Calculations on tetragonal BaSnTi2O6 (I4mm, no. 107) with MACE-MPA-0+D3(BJ) (machine-learned potential) (remark: doubtful: it relaxed to a cell whose proportions differ from the given one's by over 8%) yield a mean atomic volume of 14 Å^3/atom.
With DFT (PBE), we obtain for cubic ordered Al0.75Ga0.25As (P-43m, no. 215) (+4.5% biaxial strain in the (111) plane, other dimensions held) a direction-averaged hole mass mh (harmonic mean) of 0.127 m_0, a strain-induced change in total energy of 44.31 meV atom⁻¹ and an average of the two in-plane principal stresses (tension taken as positive) of 6.014 GPa.
Calculations on CaLi2 (I4/mmm) with PET-OMat-S (machine-learned potential) yield a mean atomic volume of 27 Å^3/atom. In experiments on CaLi2 (Fd-3m), the volume is 28.94 Å³/atom (diffraction).
With PET-OMat-S (machine-learned potential), we obtain for trigonal In3P2Sb (P3m1, no. 156) a formation energy from the elements of -0.1 eV atom⁻¹.
With HSEsol, we obtain for La2ScInO6 (P21/c) (-2.4% biaxial strain in the (001) plane) a theoretical direct band gap of 6.306 eV.
With DFT (PBE), we obtain for Li2TiF6 (P42/mnm) (-1% uniaxial strain along [100]) a lowest Γ-point phonon frequency excluding acoustic modes (imaginary reported as negative) of 76.64 1/cm, an average ε∞ of 2.430 and a directionally averaged long-wavelength refractive index of 1.559.
Calculations on Sr2RuNbO6 (C2/m) (+1% uniaxial strain along [010]) with SevenNet-0 (machine-learned potential) yield a mean atomic volume of 13 Å^3/atom.
With PBE+D3, we obtain for ZnAlC (F-43m) a formation energy from the elements of 0.8 eV atom⁻¹.
Calculations on tetragonal SmPd2Zn2 (I4/mmm, no. 139) with r2SCAN meta-GGA yield a total magnetic moment per atom of 1.2 μB per atom.
With DFT (PBE), we obtain for monoclinic ordered Si2.5Ge0.5P4 (Cc, no. 9) a mean atomic volume of 21 Å^3/atom.
With HSE06 hybrid DFT, we obtain for rhombohedral lead hafnate (R3m, no. 160) (-1% biaxial strain in the (0001) plane) a theoretical direct band gap of 4.104 eV. Experiment gives unstrained PbHfO3 (perovskite, Pbam) a band gap of 3.4 eV (optical measurement).
Calculations on trigonal TaWMo2N4 (P3m1, no. 156) with DFT (PBEsol) yield a unit-cell edge length a of 2.846 Å, a length of lattice vector c of 11.45 Å, a volumetric mass density of 12.67 g/cc, a mean nearest-neighbour (NN) spacing of 2.152 Å, a shortest center-to-vertex distance in the N coordination polyhedron of 2.125 Å and a largest N–ligand distance in the first coordination shell of 2.256 Å.
Calculations on hexagonal Zn2FeGaO5 (P6_3/mmc, no. 194) with PBE+U yield a unit-cell edge length a of 3.257 Å and a length of lattice vector c of 22.80 Å.
Calculations on GaAlN2 (P4/mmm) (+1.6% biaxial strain in the (001) plane) with WC yield a strain-induced change in total energy of 5.156 meV atom⁻¹.
With DFT (PBEsol), we obtain for orthorhombic yttrium tantalate (Pmn2_1, no. 31) a volumetric mass density of 4.257 g/cc, a mean nearest-neighbour (NN) spacing of 1.938 Å, a unit-cell edge length a of 3.985 Å and a unit-cell edge length b of 6.556 Å. Measurements on YTaO4 (phase not stated) find a density of 7.5 g/cm³ (Nb-activated phosphor).
Calculations on tetragonal CaSnS3 (P4mm, no. 99) with SevenNet-0 (machine-learned potential) yield a mean atomic volume of 26 Å^3/atom.
Calculations on trigonal bismuth oxide (P-3m1, no. 164) (at 3 GPa) with PET-OMAD-S (machine-learned potential) yield a lowest Γ-point phonon frequency excluding acoustic modes (imaginary reported as negative) of 65.91 1/cm.
With r2SCAN meta-GGA, we obtain for rhombohedral CaAl2SnO6 (R-3, no. 148) (at 3 GPa) a theoretical energy gap of 4.9 eV.
Calculations on hexagonal Y3CF5 (P-62m, no. 189) with SevenNet-l3i5 (machine-learned potential) yield a lowest Γ-point phonon frequency excluding acoustic modes (imaginary reported as negative) of -57.59 1/cm.
Calculations on hexagonal BTaC2 (P6_3mc, no. 186) with DFT (PBEsol) yield a mean atomic volume of 10 Å^3/atom.
With SevenNet-0 (machine-learned potential), we obtain for orthorhombic Na2FeO3 (Cmc2_1, no. 36) (-0.5% biaxial strain in the (001) plane) a strain-induced change in total energy of 0.122 meV atom⁻¹ and an average of the two in-plane principal stresses (tension taken as positive) of -0.260 GPa.
With DFT (PBEsol), we obtain for tetragonal MnPtNi6 (P4/mmm, no. 123) (+1% uniaxial strain along [110]) a total magnetic moment per atom of 0.8 μB per atom.
Calculations on Ga5AlN6 (P3m1) with DFT (PBEsol) yield a direction-averaged hole mass mh (harmonic mean) of 0.532 m_0.
With rVV10, we obtain for trigonal MgGe2PbO5 (P3m1, no. 156) (remark: doubtful: the gap is so narrow that the bands may be crossed or inverted) a theoretical energy gap of 0.0 eV.